Computed values

formula  symmetry  case  theory  remark  result  measured
Ba3PbTa2O9  P-3m1, trigonal  -  DFT (r2SCAN)  -  cell volume per atom 15.8 Å3/atom  -
V3W2Mo  P-3m1  -  DFT (r2SCAN)  -  net spin moment 0.00 μ_B/atom  -
GdCu2  P6/mmm, hexagonal  -  DFT (r2SCAN)  -  E_form -0.19 eV atom⁻¹  -
Zn5TeSe4  I-4, tetragonal  (1 2 0) facet  DFT (LDA)  -  specific surface energy 0.49 J m⁻²  -
Ni7B3  P63mc  interstitial He  DFT (r2SCAN)  -  He–host binding energy for a single guest atom -4.21 eV; V(host + one He atom) − V(host) 7.7 Å³; net spin moment change of the simulation cell after inserting one helium atom 0.00 Bohr magnetons  -
Mn2FeGaN  C2/m, monoclinic  (0 0 1) facet  DFT (r2SCAN)  -  specific surface energy 1.39 J m⁻²  -
CaTi11B24  R-3m, rhombohedral  dilute Ca impurity  DFT (r2SCAN)  -  enthalpy of solution of the dopant 0.79 eV; enthalpy of solution of the dopant at saturation 1.96 eV; impurity relaxation volume Ω_rel 8.0 Å³  -
Ca2PbO4  Pbam  -  hybrid DFT (HSE06)  -  E_form -2.14 eV atom⁻¹  -
Sb2O(SO4)2  P41212  -  hybrid DFT (HSE06)  -  calculated band gap E_g 5.67 eV  -
Ag8Ga7BSe8S8  P1, triclinic  -  r²SCANh  -  E_form -0.57 eV atom⁻¹  -
CrSnSbO6  P42nm  -  hybrid DFT (HSE06)  the magnetic order is undecided  largest atomic magnetic moment 2.47 Bohr magnetons; saturation magnetic polarisation J_s 0.00 T; FM stabilisation energy against the most favourable competing order -1 meV per magnetic atom  -
Li2TaO3  Immm  (105) surface  DFT (r2SCAN)  -  specific surface energy 0.99 J m⁻²  -
Li3Ni5O10  P1  (10-3) surface  r²SCAN+U+rVV10  may be polar  specific surface energy 1.08 J m⁻²  -
Rb2Tl2V2O7  P-3m1  -  DFT (r2SCAN)  -  elongation of the Wulff shape 1; Wulff shape flatness 1.13; relative area of the most exposed facet family in the Wulff construction 36 %; mean surface energy of the equilibrium morphology 0.28 J m⁻²; energy of formation for a particle 5 nanometres in size -2.158 eV atom⁻¹; particle sphericity from the Wulff construction 0.906  -
CaFe2P2  I4/mmm, tetragonal  -  r²SCAN+rVV10  -  cell volume per atom 15.7 Å3/atom  volume = 14.84 Å³/atom (diffraction)
Al4Bi3As  I-42m  -  r²SCAN+rVV10  -  E_form -0.11 eV atom⁻¹  -